Computed values

With MACE-MPA-0 (machine-learned potential), we obtain for monoclinic Ti2Cu7 (space group C2/m) an average volume per atom of 13.2 A^3/atom.
Calculations on rhombohedral La2GeBr2 (space group R-3m) with rVV10 yield an elastic constant C33 of 32.13 GPa, an elastic constant C44 of 11.48 GPa and a ν_H of 0.272.
Calculations on zinc blende SiGe (ε = +2% along [001], all other strain components zero) with OFR2 yield an effective mass of electrons of 0.28 mₑ.
With DFT-PBEsol, we obtain for monoclinic IrPt2PdSi4 (space group Pm) (-1.6% strain applied along the [001] axis) a mean density of states in a window of roughly ±0.2 eV centred on E_F of 0.233 states/eV per atom, an E(ε) − E(0) of 2.520 meV per atom and a uniaxial stress σ (positive in tension) of -3.393 GPa.
Calculations on trigonal RbNaAg2Te2 (space group P-3m1) with PET-MAD-S 1.6 (machine-learned potential) yield a formation energy per atom of -0.73 eV/atom.
With rVV10, we obtain for tetragonal carbon ditelluride (space group P42/mnm) (at p = 1 GPa) (remark: doubtful: the gap is so narrow that the bands may be crossed or inverted) a theoretical bandgap of 0.12 eV.
With r2SCAN+D4, we obtain for monoclinic C22H12S2 (space group P21) an average volume per atom of 10.4 A^3/atom. In experiments on it, the volume is 10.66 Å³/atom (293 K, diffraction).
With DFT-r2SCAN, we obtain for rhombohedral YCuO3 (space group R-3c) (biaxially strained by +0.8% in the (0001) plane) a lattice strain Δd/d_0 of the (0001) planes of -0.743 %.
Calculations on monoclinic Ba2SnTe3 (space group C2/c) with r2SCAN-L (remark: doubtful) yield an orientationally averaged effective hole mass (harmonic average) of 1.477 mₑ.
Calculations on cubic Sr2FeZnO6 (space group Fm-3m) with DFT-PBEsol yield a mean density of states in a window of roughly ±0.2 eV centred on E_F of 0.461 states/eV per atom, a degree of spin polarisation around E_F of -76.48 % and a maximum local spin moment of 2.311 μ_B.
With r2SCAN+D3(BJ), we obtain for TiTa2SnS8 (space group P2/m) a formation energy per atom of -1.13 eV/atom.
With DFT-PBEsol, we obtain for trigonal ScGaN2 (space group P3m1) (at p = 1.5 GPa) (remark: without LO-TO splitting) a highest optical phonon frequency at Γ of 623 cm⁻¹.
With DFT (LDA), we obtain for tetragonal Cs2TaOCl5 (space group I4mm) an orientationally averaged effective hole mass (harmonic average) of 1.325 mₑ.
With DFT-PBEsol, we obtain for tetragonal Mg2Zr2CoPdIn2 (space group P-4m2) a mean density of states in a window of roughly ±0.2 eV centred on E_F of 0.391 states/eV per atom.
Calculations on hexagonal CsRbNiC2 (space group P-6m2) (at the lattice parameters of CsRbPtC2) with HISS+SOC yield a theoretical direct band gap of 2.229 eV.
Calculations on monoclinic Ti4CoNi3Si4 (space group Pm) (-4.5% strain applied along the [010] axis) with DFT-PBEsol yield a mean density of states in a window of roughly ±0.4 eV centred on E_F of 0.614 states/eV per atom, an E(ε) − E(0) of 14.39 meV per atom and a uniaxial stress σ (positive in tension) of -7.380 GPa.